Computed values

hexagonal ReB2 by PBE0 → lattice constant a 2.888 Å, lattice constant c 7.447 Å [experiment: a = 2.9, c = 7.476 Å (powder X-ray diffraction)]
Ba3Bi2TeO9 (space group P-3c1, No. 165) by r²SCAN+D4 → lattice constant a 6.199 Å, lattice constant c 14.762 Å [experiment: a = 6.183, c = 14.864 Å (diffraction)]
tetragonal V5Si3 by revPBE+D3 → lattice constant a 9.211 Å, lattice constant c 4.616 Å [experiment: a = 9.41, c = 4.747 Å (W5Si3 type)]
chalcopyrite AgFeSe2 (space group I-42d) by revTPSS → lattice constant a 5.897 Å, lattice constant c 10.794 Å
Cu3Mg(OH)6Cl2 (space group P-3m1) by PBE+D3 → lattice constant a 6.249 Å, lattice constant c 5.700 Å [experiment: a = 6.273, c = 5.747 Å (293 K, diffraction)]
B31 RhGe by r²SCAN+D3 → lattice constant a 5.647 Å, lattice constant b 3.275 Å, lattice constant c 6.423 Å [experiment: a = 5.704, b = 3.215, c = 6.504 Å (orthorhombic MnP-type, Pnma setting, single crystal X-ray diffraction, on the paper's own axes)]
Zr2Ga (space group I4/mcm, No. 140) by DFT-r2SCAN → lattice constant a 6.705 Å, lattice constant c 5.430 Å [experiment: a = 6.708, c = 5.437 Å (diffraction)]
covellite CuS (space group P63/mmc, No. 194) by DFT-PBE → lattice constant a 3.805 Å, lattice constant c 16.500 Å [experiment: a = 3.794, c = 16.341 Å (covellite, single crystal, single-crystal XRD)]